[LC-ωPBE] Cs3Rb2CuSbAs [R3m, rhombohedral]: calculated energy band gap = 5.76 eV
[r2SCAN meta-GGA] D019 Fe3Ge, [0001] axis strained uniaxially by +1.2%: magnetization M = 1.91 Bohr magnetons per atom; vs measured: unstrained Fe3Ge (hexagonal D0_19 (ε), P63/mmc): saturation moment per atom 1.65 μB (0 K)
[GGA-PBEsol] Sn3SeTe2 [C2/c], -0.8% biaxial strain in the (001) plane: V/N = 29.2 Å³ per atom
[HSE06 hybrid DFT] RuCo3NiAg3 [P1, triclinic], P1 ordering, 43% unlike pairs (remark: doubtful: it includes the strain energy of another functional's geometry): E − E(P1 order, 40% unlike pairs) = 11.12 meV/atom
[EV93] double perovskite Ba2ZnMoO6 (remark: doubtful): hole conductivity effective mass (directional harmonic mean) = 0.897 m_e
[r2SCAN meta-GGA] CsNaZnS2 [C2/c, monoclinic], +3% uniaxial deformation along [100], cell otherwise fixed: calculated energy band gap = 3.03 eV
[r2SCAN meta-GGA] KAuCdS2 [P2/c, monoclinic], [100] axis strained uniaxially by -0.5%: CBM effective mass = 0.42 m_e
[PET-OMat-S (machine-learned potential)] Co2PtSiGe [Amm2, orthorhombic]: V/N = 14.2 Å³ per atom
[GGA-PBEsol] YTaO4 [Cmc21]: V/N = 13.1 Å³ per atom; vs measured: YTaO4 (P2/c): volume 12.22 Å³/atom (diffraction)
[GGA-PBEsol] CrPb4S2Te3 [I4mm, tetragonal]: ρ = 7.699 g/cm3, mean nearest-neighbour (NN) spacing = 2.838 Å, unit cell dimension a = 4.309 Å, c lattice constant = 30.85 Å, average of the 6 shortest interatomic distances from the Cr site = 2.907 Å
[r2SCAN meta-GGA] MoPd [Pmma, orthorhombic]: longest Pd bond length in the first coordination shell = 2.826 Å
[mBEEF] CrMnAl [I4mm, tetragonal]: DOS within ~0.2 eV of E_F = 0.539 states/eV per atom, Fermi velocity averaged over the Fermi surface = 3.301 10⁵ m/s
[GFN1-xTB (tight binding)] Zr4S5Se2Te [P3m1] (remark: doubtful: it relaxed to a cell whose proportions differ from the given one's by over 8%): V/N = 22.2 Å³ per atom
[r2SCAN meta-GGA] BeTl2TiTe4 [Fmm2]: V/N = 30.9 Å³ per atom
[r2SCAN meta-GGA] Cu2YMnSe4 [I-42m, tetragonal]: V/N = 24.4 Å³ per atom
[SevenNet-l3i5 (machine-learned potential)] Ga4SiC4 [P6_3mc, hexagonal]: V/N = 12.1 Å³ per atom
[r2SCAN meta-GGA] Nd2MnReGa2 [P-4m2, tetragonal]: calculated energy band gap = 0.00 eV
[MACE-MPA-0 (machine-learned potential)] PdPtGe [P6_3mc, hexagonal], -1.2% equibiaxial strain in (0001): energy relative to the unstrained structure = 2.499 meV/atom, mean in-plane normal stress in the tension-positive convention = -2.043 GPa
[SevenNet-0 (machine-learned potential)] CsUAuTe3 [Cmcm, orthorhombic], +1.2% equibiaxial strain in (010): V/N = 38.3 Å³ per atom
[GGA-PBEsol] chalcopyrite CuInS2 [I-42d, tetragonal], [100] axis strained uniaxially by +3%: V/N = 20.9 Å³ per atom; vs measured: unstrained CuInS2 (I-42d): volume 21.22 Å³/atom (diffraction)
[MACE-MPA-0+D3(BJ) (machine-learned potential)] YAlB2O6 [R-3, rhombohedral]: Hill shear modulus = 81.18 GPa, VRH Young's modulus = 210.7 GPa, elastic constant C11 = 369.6 GPa, elastic constant C12 = 129.2 GPa, elastic constant C13 = 101.2 GPa, elastic constant C33 = 219.3 GPa
[HSE06 hybrid DFT] V4Mn [I4/m, tetragonal]: V/N = 12.4 Å³ per atom
[SevenNet-l3i5 (machine-learned potential)] Ti2FeIr [P4/mmm, tetragonal]: lowest q = 0 optical phonon frequency ν_opt (minus sign if imaginary) = 68.64 cm-1
[HSE06 hybrid DFT] W5CoRu5Pt [Imm2, orthorhombic], using the Nb5CoRu5Pt cell parameters: magnetization M = 0.31 Bohr magnetons per atom
[PET-OMat-S (machine-learned potential)] Ba5Se4Te [I4/m], on the lattice of Sr5Se4Te: Hill shear modulus = 24.68 GPa, VRH Young's modulus = 65.87 GPa, elastic constant C11 = 139.6 GPa, elastic constant C12 = 41.53 GPa, elastic constant C13 = 18.95 GPa, elastic constant C33 = 159.5 GPa
[TASK] Ca3PbSe4 [P4/mmm, tetragonal]: CBM effective mass = 0.20 m_e
[PET-MAD-S 1.6 (machine-learned potential)] Pb2HgSn3S6 [C2/m, monoclinic]: E_f = -0.48 eV per atom
[HSE06 hybrid DFT] PtF4 [I4_1md, tetragonal], +1.5% uniaxial deformation along [110], cell otherwise fixed: calculated lowest direct band-gap energy E_dir = 3.368 eV
[DFT-LDA] HfPtS4 [P1], at 6 GPa: calculated energy band gap = 0.33 eV
[vdW-DF3-opt1] Sc2NiGa2 [Amm2]: DOS within ~0.2 eV of E_F = 0.672 states/eV per atom
[r2SCAN meta-GGA] LiAuBi2Se4 [P2/m, monoclinic]: E_f = -0.47 eV per atom
[HSE06 hybrid DFT] ordered In0.5Ga0.5As [P3m1, trigonal]: V/N = 25.7 Å³ per atom